Calculated properties

Formula  Symmetry  Case  Functional  Remark  Result  measured
LaCoP  P2$_1$3  -  PBE  -  largest spin moment on one atom 0.000 μB  -
TaTiW$_2$  Pmmm  -  PET-MAD-S 1.6 (machine-learned potential)  -  lowest optical phonon at the zone centre (negative if imaginary) 113.5 cm⁻¹  -
Ba$_2$SrHfTi$_2$O$_9$  Cmmm  under biaxial strain of +1% in the (001) plane  r²SCAN  -  lattice constant a 5.754 Å; lattice constant b 17.23 Å; lattice constant c 4.020 Å; density 6.504 g/cm³; mean distance to the nearest neighbour 2.158 Å; shortest distance from Sr to its first shell of neighbours 2.835 Å  -
2H-SiC  P63mc  +0.75% biaxial strain in the (10-10) plane  PBEsol+D3(BJ)  -  volume 10 Å³ per atom  unstrained SiC (P63mc): volume = 10.34 Å³/atom (diffraction)
Rb$_2$CuSbCl$_6$  P-3m1  at 3 GPa  PBEsol  -  volume 24 Å³ per atom  -
antiperovskite MgCo3C  Pm-3m  -  SCAN  doubtful  density of states within about 0.2 eV of the Fermi level 1.172 states/eV per atom; spin polarisation near the Fermi level -73.23 %  -
GeSi$_2$N$_4$  Cc  under biaxial strain of -2% in the (001) plane  PBE  -  energy relative to the unstrained cell 13.40 meV/atom; mean in-plane stress, positive in tension -10.44 GPa  -
Sr5Cr5O14  P-3m1  -  PBE+U  -  formation energy -2.6 eV per atom  -
Pb$_2$HfZrO$_6$  P4/mmm  -  revTPSS  doubtful: it includes the strain energy of another functional's geometry  formation energy -2.5 eV per atom  -
MnFePtNi  Pmmm  -  PBE  -  density 11.54 g/cm³; mean distance to the nearest neighbour 2.629 Å; lattice constant a 3.655 Å; lattice constant b 3.780 Å; lattice constant c 3.798 Å; mean distance from the Fe site to its 12 nearest neighbours 2.648 Å  -
w-boron nitride  P6$_3$mc  +3% uniaxial deformation along [0001], cell otherwise fixed  PBEsol+D3(BJ)  -  hole mass (harmonic mean over directions) 0.687 m_e; energy relative to the unstrained cell 15.92 meV/atom; uniaxial stress, positive in tension 28.91 GPa  -
rhombohedral Ba$_2$BiTaO$_6$  -  under biaxial strain of +1% in the (0001) plane  PET-OMAD-S (machine-learned potential)  -  volume 16 Å³ per atom  -